Computed values

At the HSE06@PBE level, Sn3GeSi2N8 (No. 6) shows a calculated widest gap near the Fermi level of 2.494 eV and a calculated gap between filled and empty levels of 2.494 eV.
At the vdW-DF-cx level, B5P3As2 (No. 160) shows a calculated widest gap near the Fermi level of 0.973 eV and a calculated gap between filled and empty levels of 0.973 eV.
At the HSE06@PBE level, a neutral vacancy on the Hf sublattice in ZrHfO4 (No. 115) (24 atoms/cell) shows a calculated widest gap near the Fermi level of 3.219 eV, a calculated gap between filled and empty levels of 1.469 eV, a net spin moment of the cell of 4 μB and a largest spin moment on one atom of 0.410 μB.
According to r2SCAN, neutral F in an interstitial position in NiO (No. 166) (28 atoms/cell) has a calculated widest gap near the Fermi level of 0.676 eV and a calculated gap between filled and empty levels of 0.676 eV. Experiment gives undoped NiO (R-3m) a band gap of 3.5 eV (4 K, optical reflectivity).
At the PBE level, Li substituting for Zn in MgZnO2 (No. 156) (1-in-9 doping, with +0.8% equibiaxial strain parallel to (0001)) (remark: doubtful: the moment doesn't fit the electron count, so bands are partly filled on this k-mesh) shows a calculated widest gap near the Fermi level of 2.022 eV and a calculated gap between filled and empty levels of 0.000 eV. As measured, Mg0.5Zn0.5O (alloy) has a band gap of 4.5 eV (film, metastable solid solution).
At the HSE06 level, SnGeSe4 (No. 82) (biaxially strained by +1.5% in the (001) plane) shows a calculated widest gap near the Fermi level of 2.395 eV and a calculated gap between filled and empty levels of 2.395 eV.
According to B3LYP, CdZnTe2 (No. 1) has a calculated widest gap near the Fermi level of 1.994 eV and a calculated gap between filled and empty levels of 1.994 eV.
At the vdW-DF-C09 level, t-Se shows a calculated widest gap near the Fermi level of 0.823 eV and a calculated gap between filled and empty levels of 0.823 eV. In experiments on Se (P3121), the band gap is 1.74 eV.
At the r2SCAN+rVV10 level, Sn substituting for In in InGa3As4 (No. 38) (substitution level 1/4) shows a calculated widest gap near the Fermi level of 0.434 eV and a calculated gap between filled and empty levels of 0.000 eV. In experiments on In0.25Ga0.75As (alloy, F-43m), the band gap is 1.18 eV (film, strained on GaAs, optical measurement).
According to HSE06, neutral S on the Mo site (next to 3 S and 3 Se) in Mo2SSe3 (No. 156) (24 atoms/cell) has a calculated widest gap near the Fermi level of 0.416 eV, a calculated gap between filled and empty levels of 0.416 eV, a net spin moment of the cell of 2 μB and a largest spin moment on one atom of 0.258 μB.
According to HSE06@PBE, a neutral Ge vacancy in GeSiN2O (Cm) (30-atom cell) has a calculated widest gap near the Fermi level of 2.479 eV, a calculated gap between filled and empty levels of 0.754 eV, a net spin moment of the cell of 4 μB and a largest spin moment on one atom of 0.385 μB.
According to PBE0@PBE, a neutral vacancy on the O sublattice (site 1 of 4) in MgZn3O4 (No. 6) (32 atoms/cell) has a calculated widest gap near the Fermi level of 3.785 eV and a calculated gap between filled and empty levels of 3.785 eV. Experiment gives MgZn3O4 (alloy, P63mc) a band gap of 3.83 eV (film, optical absorption).
At the r2SCAN level, a two-dimensional structure of MoSSe shows a calculated widest gap near the Fermi level of 1.621 eV and a calculated gap between filled and empty levels of 1.621 eV.
According to r2SCAN, a neutral Pb vacancy in Pb2AlNbO6 (Pm) (30-atom cell) has a calculated widest gap near the Fermi level of 1.536 eV and a calculated gap between filled and empty levels of 0.594 eV.
At the r2SCAN level, defect chalcopyrite ZnGa2S4 shows a calculated widest gap near the Fermi level of 2.941 eV and a calculated gap between filled and empty levels of 2.941 eV.
According to HSE03, a neutral vacancy on the Si sublattice in LiSi2N3 (No. 36) (36 atoms/cell) has a calculated widest gap near the Fermi level of 4.088 eV, a calculated gap between filled and empty levels of 0.755 eV, a net spin moment of the cell of 4 μB and a largest spin moment on one atom of 1.099 μB. Experiment gives undoped LiSi2N3 (Cmc21) a band gap of 6.4 eV (powder).
At the PBE+D4 level, a neutral vacancy on the Ga sublattice in GaAl3O6 (No. 146) (40 atoms/cell) shows a calculated widest gap near the Fermi level of 4.585 eV and a calculated gap between filled and empty levels of 0.000 eV. Measurements on GaAl3O6 (alloy, R-3c) find a band gap of 7.88 eV (film, XPS energy-loss onset).
At the PBEsol level, a neutral vacancy on the F sublattice in KRbAgAlF6 (No. 216) (40 atoms/cell) shows a calculated widest gap near the Fermi level of 1.727 eV and a calculated gap between filled and empty levels of 0.306 eV.
At the rSCAN level, a neutral vacancy on the O sublattice in cubic BaTiO3 (No. 221) (40 atoms/cell) shows a calculated widest gap near the Fermi level of 2.403 eV and a calculated gap between filled and empty levels of 0.000 eV. In the lab, undoped BaTiO3 (Pm-3m) shows a band gap of 3.41 eV (thermal gap from high-temperature equilibrium conductivity (above 600 C), conductivity minimum vs PO2).
According to HSE03, Mn substituting for Zn in ZnGa2O4 (No. 141) (substitution level 1/4) (remark: doubtful) has a calculated widest gap near the Fermi level of 2.615 eV.
At the PBEsol0 level, a neutral Zn vacancy in Mg3ZnO4 (R-3m) (32-atom cell) shows a calculated widest gap near the Fermi level of 4.748 eV, a calculated gap between filled and empty levels of 0.000 eV, a net spin moment of the cell of 2 μB and a largest spin moment on one atom of 0.251 μB.
According to B3LYP, neutral Ga on the In site in InGaAsSb (No. 160) (28 atoms/cell) has a calculated widest gap near the Fermi level of 0.808 eV and a calculated gap between filled and empty levels of 0.808 eV.
According to LDA, Ta substituting for Hf (site 1 of 2) in Hf3ZrO8 (No. 115) (x_Ta = 16.7%) (remark: doubtful: the moment doesn't fit the electron count, so bands are partly filled on this k-mesh) has a calculated widest gap near the Fermi level of 3.854 eV and a calculated gap between filled and empty levels of 0.000 eV.
According to rSCAN, GeSiO4 (No. 4) has a calculated widest gap near the Fermi level of 4.840 eV and a calculated gap between filled and empty levels of 4.840 eV.
According to HSE03, neutral H in an interstitial position in RbThCuS3 (No. 63) (36 atoms/cell) (remark: doubtful) has a calculated widest gap near the Fermi level of 1.370 eV.
At the r2SCAN level, InGaS3 (R3c) shows a calculated widest gap near the Fermi level of 0.826 eV and a calculated gap between filled and empty levels of 0.826 eV. When InGaS3 (P61) is measured, the band gap is 2.73 eV (imaging spectroscopic ellipsometry).
At the PBEsol level, Bi substituting for S (site 1 of 3) in In4SeS3 (No. 6) (substitution level 1/12) (remark: doubtful: the k-points may have missed a band edge, or a crossing of bands) shows a calculated widest gap near the Fermi level of 0.435 eV and a calculated gap between filled and empty levels of 0.000 eV.
According to PBE0@PBE, neutral Pd on the Pt site (site 2 of 2) in PtPdSe2S2 (No. 2) (24 atoms/cell) has a calculated widest gap near the Fermi level of 1.591 eV and a calculated gap between filled and empty levels of 1.591 eV.
At the r2SCAN level, a neutral vacancy on the As sublattice (site 1 of 2) in Al4PSbAs2 (No. 82) (32 atoms/cell) shows a calculated widest gap near the Fermi level of 0.377 eV and a calculated gap between filled and empty levels of 0.000 eV.
According to PBE, ZrTi3O8 (No. 21) has a calculated widest gap near the Fermi level of 2.206 eV and a calculated gap between filled and empty levels of 2.206 eV.
According to PBE, I substituting for Se in zinc-blende CdSe (No. 216) (substitution level 1/16) has a calculated widest gap near the Fermi level of 0.562 eV and a calculated gap between filled and empty levels of 0.000 eV. As measured, undoped CdSe (sphalerite, F-43m) has a band gap of 1.7 eV (300 K, direct).
According to PBE+D3(BJ), Re substituting for Mo in WMoS4 (No. 164) (substitution level 1/8) (remark: doubtful) has a calculated widest gap near the Fermi level of 0.434 eV. As measured, undoped WMoS4 (alloy, P63/mmc) has a band gap of 1.4 eV (photoluminescence at ambient conditions).